First-principles data

## orthorhombic Cu<sub>2</sub>SiS<sub>2</sub>Se in Imm2
hybrid DFT (HSE06) results
remark: doubtful: it includes the strain energy of another functional's geometry
E<sub>f</sub>: -0.52 eV per atom

## tetradymite-type Bi2Te2Se in R-3m, -1.5% uniaxial strain along [1-100]
HSE06+D3 results
calculated smallest valence-to-conduction band gap at the same k-point: 0.684 eV
E<sub>strain</sub>: 1.346 meV per atom
σ (uniaxial, tension positive): -0.866 GPa
measured: unstrained Bi2Te2Se (R-3m): band gap 0.3 eV

## Pd3CoPtNi5 in Pm
DFT (PBEsol) results
density of states within about 0.2 eV of the Fermi energy: 1.424 states/eV per atom
DOS spin polarization near E<sub>F</sub>: -65.56 %
maximum site-projected spin moment: 1.876 μB

## orthorhombic Al<sub>3</sub>NAs<sub>2</sub> in Imm2
DFT (r2SCAN) results
calculated energy gap: 0.22 eV

## monoclinic In<sub>4</sub>Pd<sub>6</sub>SnPb in C2/m
DFT (r2SCAN) results
shortest Pd–neighbor distance in the first coordination shell: 2.738 angstrom
d<sub>max</sub> from Pd to its first coordination shell: 3.579 angstrom

## Co10NiPtAl4 in Imm2, -1.5% uniaxial strain along [100]
DFT (PBEsol) results
magnetic moment: 0.80 μB/atom

## orthorhombic Li<sub>7</sub>Cu in Pmmm
hybrid DFT (HSE06) results
calculated energy gap: 0.00 eV

## monoclinic ordered Mg<sub>0.75</sub>Zn<sub>0.25</sub>S<sub>0.75</sub>Te<sub>0.25</sub> in Pm
hybrid DFT (HSE06) results
strong optical absorption onset E<sub>onset</sub> at 10 μm⁻¹: 4.380 eV
reflectivity at 589 nm: 14.21 %
refractive index at a wavelength of 589 nm: 2.210
Im(ñ) at 589 nm: 0.000
refractive index at a wavelength of 193 nm: 2.700
Im(ñ) at 193 nm: 1.304

## monoclinic C<sub>2</sub>H<sub>4</sub>O<sub>2</sub>SSe in Pc, pressure: 4.5 GPa
rVV10 results
volume per atom: 9.9 Å^3/atom
measured: C2H4O2SSe (Pc) at ambient pressure: volume 11.87 Å³/atom (173 K, diffraction)

## rhombohedral ordered Cd<sub>0.75</sub>Zn<sub>0.25</sub>S<sub>0.5</sub>Te<sub>0.5</sub> in R3m
r2SCAN+rVV10 results
E<sub>f</sub>: -0.66 eV per atom

## monoclinic carbon dioxide in P2<sub>1</sub>/c
DFT (PBEsol) results
remark: doubtful
directionally averaged hole effective mass (harmonic mean): 3.508 m_e

## monoclinic Zn<sub>2</sub>SO<sub>4</sub> in P2/c
LDA+U results
calculated smallest valence-to-conduction band gap at the same k-point: 3.368 eV

## hexagonal potassium bismuthide in P6<sub>3</sub>/mmc, pressure: 2 GPa
DFT (r2SCAN) results
remark: without LO-TO splitting
top zone-centre optical mode: 151 1/cm

## monoclinic K<sub>3</sub>Ba<sub>6</sub>SbAs<sub>2</sub>O<sub>3</sub> in C2/m
hybrid DFT (HSE06) results
mean bond length between the As site and its 12 nearest neighbours: 3.725 angstrom

## SrYMg4Co2 in Amm2
DFT-LDA results
remark: doubtful: it includes the strain energy of another functional's geometry
E<sub>f</sub>: 0.06 eV per atom

## tetragonal Mn<sub>2</sub>Ga<sub>5</sub> in P4/mbm, (110) biaxial strain, ε = +1.2%
hybrid DFT (HSE06) results
calculated energy gap: 0.00 eV

## Fe3Ni4 in R3
EAM (force field) results
Hill shear modulus: 57.88 GPa
Hill-averaged Young's modulus: 153.2 GPa
c<sub>11</sub>: 263.0 GPa
c<sub>12</sub>: 101.6 GPa
c<sub>13</sub>: 71.16 GPa
c<sub>33</sub>: 291.7 GPa

## hexagonal ordered CuAl<sub>0.5</sub>Ga<sub>0.5</sub>O<sub>2</sub> in P-6m2
DFT-LDA results
volume per atom: 10.1 Å^3/atom

## trigonal ordered Cs<sub>1.5</sub>Na<sub>1.5</sub>Sb in P3m1, in the unit cell of Cs<sub>3</sub>Na<sub>3</sub>Bi<sub>2</sub>
PBE0 results
calculated smallest valence-to-conduction band gap at the same k-point: 1.170 eV

## ZrMnPd6 in P4/mmm, on the lattice of TaMnPd6
hybrid DFT (HSE06) results
calculated energy gap: 0.00 eV

## rhombohedral Zr<sub>2</sub>V<sub>3</sub>Mo<sub>2</sub> in R-3m
r2SCAN+SOC results
density of states within about 0.2 eV of the Fermi energy: 1.289 states/eV per atom

## cubic HfAg<sub>4</sub>Zn in F-43m, in the unit cell of HfLi<sub>4</sub>Zn
DFT (r2SCAN) results
average nearest-neighbor distance ⟨d<sub>NN</sub>⟩: 2.713 angstrom
mean bond length between the Ag site and its 6 nearest neighbours: 2.568 angstrom

## tetragonal NiAuSb<sub>4</sub> in P4/mmm
DFT (PBEsol) results
calculated energy gap: 0.00 eV

## MgC2 in I4/mmm
DFT (r2SCAN) results
calculated smallest valence-to-conduction band gap at the same k-point: 3.846 eV

## rhombohedral Y<sub>2</sub>IrPd<sub>3</sub> in R-3m
DFT (r2SCAN) results
E<sub>f</sub>: -0.79 eV per atom

## TaW3S5Se3 in Cm, -1% biaxial strain in the (100) plane
rev-vdW-DF2 results
volume per atom: 18.9 Å^3/atom

## Y5Se7 in C2/m
MACE-MPA-0 (machine-learned potential) results
remark: without LO-TO splitting
top zone-centre optical mode: 197 1/cm

## monoclinic CdClI in C2/m
DSH results
calculated smallest valence-to-conduction band gap at the same k-point: 4.516 eV

## Sc3CP in Cmcm
DFT (PBEsol) results
minimum optical phonon frequency ω<sub>min</sub> at the Γ point (imaginary modes negative): 135.5 1/cm

## cubic RuPtAgAl in F-43m
rVV10 results
remark: without LO-TO splitting
top zone-centre optical mode: 210 1/cm

## orthorhombic Mg<sub>2</sub>Pt<sub>4</sub>B in Cmmm, (001) biaxial strain, ε = -2%
HSE03 results
calculated energy gap: 0.00 eV

## tetragonal TiNbO<sub>4</sub> in I-4m2
MACE-MPA-0 (machine-learned potential) results
volume per atom: 12.5 Å^3/atom